{"formula": "Si5Ge6C", "sg": "Pm, No. 6", "xc": "PET-OMAD-S (machine-learned potential)", "lowest zone-centre optic mode frequency (negative when imaginary) [cm-1]": 67.02}
{"formula": "RbBrF2", "sg": "R-3m, No. 166", "case": "keeping the CsBrF2 lattice", "xc": "SCAN", "remark": "doubtful: it relaxed to a cell whose proportions differ from the given one's by over 8%", "electron effective mass [m_0]": 1.33}
{"formula": "Mo2RuNiSi2", "sg": "R3m, No. 160", "xc": "r2SCAN", "mean atomic volume [Å^3/atom]": 15.3}
{"formula": "PdNi2AsTe", "sg": "P2_1/m, No. 11", "xc": "SevenNet-0 (machine-learned potential)", "mean atomic volume [Å^3/atom]": 17.4}
{"formula": "AgCN", "sg": "P6mm, No. 183", "xc": "r2SCAN+D3(BJ)", "remark": "doubtful: it relaxed to a cell whose proportions differ from the given one's by over 8%", "formation enthalpy [eV/atom]": 0.44, "experiment": "AgCN (R3m): formation enthalpy = 146 kJ/mol (298 K, tabulated standard enthalpy)"}
{"formula": "fcc Ir", "sg": "Fm-3m", "xc": "AM05", "mean atomic volume [Å^3/atom]": 14.0, "experiment": "volume = 14.15 Å³/atom (diffraction)"}
{"formula": "C20H8S2", "sg": "P21/c", "case": "at 6 GPa", "xc": "HSE06+D3", "unit-cell parameter a [Å]": 9.413, "lattice parameter b [Å]": 3.546, "c [Å]": 17.49, "mass density [g/cm3]": 2.000, "average distance from each atom to its closest neighbor [Å]": 1.242, "shortest S nearest-neighbour distance [Å]": 1.746, "experiment": "C20H8S2 (P21/c): a = 9.659, b = 4.373 Å (single crystal, 173 K, single-crystal X-ray diffraction, on the paper's own axes)"}
{"formula": "La2WO6", "sg": "C2/m", "xc": "M06", "calculated band gap [eV]": 3.91}